First-principles data

Task: estimate the rev-vdW-DF2 result for hexagonal ReWS₄ (P6̄m2).
Answer: ρ_calc 7.731 g/cc, mean nearest-neighbour (NN) spacing 2.410 Å, a 3.182 Å, unit cell dimension c 12.20 Å and mean S-site bond distance (CN = 3) 2.410 Å

Task: estimate the PBE+U result for CuMnP2O8 (P21/m).
Answer: largest local magnetic moment (spin contribution) 3.870 μB

Task: estimate the LDA result for cubic ZrHfBa₂O₆ (Fm3̄m).
Answer: atomic volume 14 A^3/atom

When BAs (F-43m) is measured, the volume is 13.63 Å³/atom (diffraction).
Task: estimate the rev-vdW-DF2 result for orthorhombic BAs (boron monoarsenide) (Fmm2).
Answer: atomic volume 19 A^3/atom

Q: What does PBE+U give for tetragonal V₃Tl₂La₂O₁₀ (I4/mmm)?
A: The formation energy per atom is -2.7 eV per atom.

Measurements on unstrained Bi2O2Se (tetragonal layered, I4/mmm) find a = 3.88, c = 12.16 Å.
Task: estimate the PBEsol result for tetragonal Bi₂O₂Se (bismuth oxyselenide) (I4/mmm) (+0.8% biaxial strain parallel to (110)).
Answer: a 3.884 Å, unit cell dimension c 12.25 Å, ρ_calc 9.508 g/cc, mean nearest-neighbour (NN) spacing 2.510 Å, minimum first-shell coordination distance d_min of Se 3.264 Å and largest Se–ligand distance in the first coordination shell 3.884 Å

Q: What does LDA give for monoclinic FeCo₃ (C2/m)?
A: The electronic density of states near the Fermi level (within about 0.2 eV) is 1.038 states/eV per atom, the average band velocity magnitude at EF is 2.811 10⁵ m/s, the spin polarization ratio near the Fermi energy is -56.01 % and the largest local magnetic moment (spin contribution) is 2.545 μB.

Q: What does optB88-vdW give for tetragonal In₂PAs (P4̄m2)?
A: The atomic volume is 28 A^3/atom.